* InTe, ultrathin sheet: PBE+D3(BJ) E_vac − E_VBM 5.5 eV
* CuAu-ordered GaP0.5As0.5: LDA electron band mass 0.07 m_0
* ordered AlAs0.5P0.5 (R3m), periodic 1/1 multilayer: LDA E_form -0.5 eV atom⁻¹
* Al2LaSbO6 (P4/mmm), 1 + 1 superlattice: PBEsol calculated band gap E_g 2.7 eV
* HfTiN (Pmn21): vdW-DF-cx E_form -1.5 eV atom⁻¹
* Nb2GaC MAX phase (P63/mmc): PBE E_form -0.6 eV atom⁻¹
* Na2BiSbS3Te (Cm), 2 + 2 superlattice: PBE density 4.743 g/cm3, average nearest-neighbor distance ⟨d_NN⟩ 2.806 angstrom, length of lattice vector a 14.26 angstrom, length of lattice vector b 4.132 angstrom, length of lattice vector c 14.45 angstrom, conventional-cell β 98.83 °
* CdCl2, ultrathin sheet, bilayer, 0° twist, Cl atop Cl: MS2 E_vac − E_CBM 3.9 eV
* MoTe2, ultrathin sheet, 2L, θ = 180°, Te atop Mo: rev-vdW-DF2 E_vac − E_VBM 5.0 eV
* MnP-type PdGe (Pnma): PBEsol E_form -0.5 eV atom⁻¹
* ordered Hf0.25Ti0.25Zr0.5N (Pmm2), periodic 1/1 multilayer: optB88-vdW electronic DOS in a window of about ±0.4 eV centered on the Fermi energy 0.298 states/eV per atom
* TiSeTe, ultrathin sheet, bilayer, 0° twist, Se atop Se: PBE+D3(BJ) length of lattice vector a 3.575 angstrom, average nearest-neighbor distance ⟨d_NN⟩ 2.609 angstrom, vertical height h between the lowest and highest atoms 9.576 angstrom, distance between the centres of the two layers 6.260 angstrom
* hexagonal Na3Bi (P63/mmc): PET-OMat-S (machine-learned potential) cell volume per atom 32 Å3/atom
* ordered GaTe0.5Se0.5, ultrathin sheet, parallel bilayer, Te-on-Se stacking: r2SCAN+D3(BJ) bilayer E_bind per unit area 0.161 J/m²
* Cu2ScAlO4 (P-3m1), 1 + 1 superlattice: LDA calculated band gap E_g 1.8 eV
* HfCo2 (Fd-3m): r2SCAN E_form -0.2 eV atom⁻¹ [lab value: formation enthalpy = -118.2 kJ/mol (298 K, direct synthesis calorimetry)]
* WS2, ultrathin sheet, bilayer, 180° twist, S on top of S: r2SCAN+rVV10 E_vac − E_CBM 4.0 eV
* ordered AlSb0.5As0.5 (P-4m2), periodic 1/1 multilayer: PBE hole eff. mass (directional harmonic avg.) 0.177 m_0, polycrystalline shear modulus in the Voigt-Reuss-Hill approximation 33.41 GPa, polycrystalline Young's modulus (Hill) 83.85 GPa, isotropic Poisson ratio (VRH) 0.255, calculated Vickers hardness (empirical relation) 5.045 GPa, polycrystalline P-wave velocity 5.111 km s⁻¹
* Ag: PBE (remark: doubtful) electronic DOS in a window of about ±0.4 eV centered on the Fermi energy 0.273 states/eV per atom
* SrPbPI, sheet, two layers, turned 180°, Pb over P: LDA bilayer E_bind per unit area 0.201 J/m²
* NaAgCl2 (P4/mmm), periodic 1/1 multilayer: PBEsol density 4.023 g/cm3, average nearest-neighbor distance ⟨d_NN⟩ 2.745 angstrom, length of lattice vector a 3.894 angstrom, length of lattice vector c 5.491 angstrom, average bond length from Na to its 6 closest atoms 2.751 angstrom, average bond length from Ag to its 6 closest atoms 2.751 angstrom
* LiGaSeS (P2/m), periodic 1/1 multilayer: HSE06 calculated band gap E_g 1.7 eV
* ordered In0.5Ga0.5Sb (C222): rSCAN (remark: doubtful: it includes the strain energy of another functional's geometry) E_form 0.0 eV atom⁻¹
* C, ultrathin sheet, bilayer, 0° twist, C atop C: r2SCAN+rVV10 (remark: doubtful) bilayer E_bind per unit area 0.298 J/m²